{"compound": "AuCoZr4", "space_group": "I422, tetragonal", "system": "(100) facet, thickness t = 6.7 Å", "method": "MACE-MPA-0 (machine-learned potential)", "surface energy γ [J m-2]": 1.57}
{"compound": "AlCo2V", "space_group": "Fm-3m, cubic", "system": "neutral vanadium monovacancy (v_V), 32-site supercell", "method": "PBEsol", "density of states within about 0.4 eV of the Fermi energy [states/eV per atom]": 0.753, "cell spin magnetic moment [μB]": 10.94, "max. atomic spin moment ms [μB]": 0.769}
{"compound": "pilsenite (Bi4Te3)", "space_group": "R-3m", "system": "(11-20) surface, 11.1 Å film", "method": "PBEsol", "work function [eV]": 4.29}
{"compound": "RuCuAl12", "space_group": "Amm2", "system": "Zn substituting for Al (next to 9 Al and 2 Ru), 1 in 48", "method": "r²SCAN", "remark": "doubtful: the k-mesh, or the interpolation on it, may be too coarse", "lattice parameter along the a axis [Å]": 8.743, "b lattice parameter [Å]": 7.483, "unit cell dimension c [Å]": 6.635}
{"compound": "dihafnium sulfide", "space_group": "Cmcm, orthorhombic", "system": "Cl-on-S substitution (Cl_S), biaxial ε∥ = -0.75% on (11-20), doping level 1/8", "method": "PBE", "substitutional energy [eV]": 1.82}
{"compound": "NaInO2", "space_group": "R-3m", "system": "neutral Na vacancy, 28-atom cell, from the pure elements", "method": "MACE-MPA-0 (machine-learned potential)", "E_form [eV]": 3.09}
{"compound": "GaZn5", "space_group": "P-6m2, hexagonal", "system": "Al-on-Zn substitution (Al_Zn) (site 2 of 3), Al doping level: 5%", "method": "PBEsol", "lattice parameter along the a axis [Å]": 2.709, "unit cell dimension c [Å]": 14.02, "average bond length at the dopant site (12 nearest neighbors) [Å]": 2.738, "change in average atomic volume [%]": 0.980}
{"compound": "rock-salt rubidium fluoride", "expt.": "volume = 22.43 Å³/atom (diffraction)", "method": "r²SCAN", "mean atomic volume [Å^3/atom]": 22.4}
{"compound": "2H-tantalum disulfide", "system": "2D form, 2-layer", "method": "PBE", "density of states within about 0.2 eV of the Fermi energy [states/eV per atom]": 0.735}
{"compound": "SrSnO3", "space_group": "R-3", "method": "r²SCAN", "lattice parameter along the a axis [Å]": 5.621, "unit cell dimension c [Å]": 16.22}
{"compound": "Cu2OSe", "space_group": "P-4m2, tetragonal", "system": "H-on-O substitution (H_O), ε_biaxial = -1.6%, strain plane (001) in the ordered-cell basis, H doping level 12.5%", "method": "PBE", "density of states within about 0.4 eV of the Fermi energy [states/eV per atom]": 0.390}
{"compound": "LiNa3S4", "space_group": "P-6m2, hexagonal", "system": "(11-20) facet, thickness t = 4.3 Å", "method": "SevenNet-l3i5 (machine-learned potential)", "surface energy γ [J m-2]": 0.28}
{"compound": "GaAlNi12Si2", "space_group": "I4/mmm, tetragonal", "method": "revTPSS", "mean atomic volume [Å^3/atom]": 10.6}
{"compound": "Pb2SSe", "system": "2D form", "method": "LDA", "remark": "doubtful", "CBM depth below vacuum [eV]": 3.40}
{"compound": "C", "system": "sheet, under +3.2% of biaxial strain in its plane", "method": "HSE03", "remark": "doubtful", "work function [eV]": 4.54}
{"compound": "Ti4HfN5", "space_group": "R-3m, rhombohedral", "system": "neutral Ti-on-Hf antisite defect (Ti_Hf), 40-site supercell", "method": "PBE", "density of states within about 0.4 eV of the Fermi energy [states/eV per atom]": 0.415}
{"compound": "GeSi6", "space_group": "P1, triclinic", "system": "Sn-on-Ge substitution (Sn_Ge) (site 1 of 2), 1/4 substitution", "method": "PBE", "remark": "doubtful: it includes the strain energy of another functional's geometry", "substitutional energy [eV]": 0.52}
{"compound": "BiSbSeTe2", "space_group": "R3m, rhombohedral", "system": "2D form, 1L", "method": "PET-OMat-S+D3(BJ) (machine-learned potential)", "cleavage energy [J m-2]": 0.39}
{"compound": "GaAgSeTe", "space_group": "P3m1, trigonal", "method": "PBEsol", "ΔEf [eV atom⁻¹]": -0.16}
{"compound": "3R-MoS2", "space_group": "R3m", "system": "sheet, 3 layers", "method": "rev-vdW-DF2", "cleavage energy [J m-2]": 0.44}
{"compound": "W2TaSi6", "space_group": "C2/m, monoclinic", "method": "r²SCAN", "density of states within about 0.4 eV of the Fermi energy [states/eV per atom]": 0.209}
{"compound": "Sn2SSe3", "space_group": "Pm, monoclinic", "system": "2D form, 1L", "method": "rev-vdW-DF2", "calculated band gap [eV]": 0.72}
{"compound": "InTaSe2", "space_group": "P-6m2, hexagonal", "system": "(11-20) facet, thickness t = 8.5 Å", "method": "PET-OMAD-S (machine-learned potential)", "surface energy γ [J m-2]": 0.92}
{"compound": "Ti3N2O3", "space_group": "Cmcm", "system": "neutral Li interstitial, 48-atom cell", "method": "PBE", "calculated width of the largest electronic gap close to EF [eV]": 1.650, "calculated gap between the highest occupied and lowest unoccupied levels [eV]": 0.000}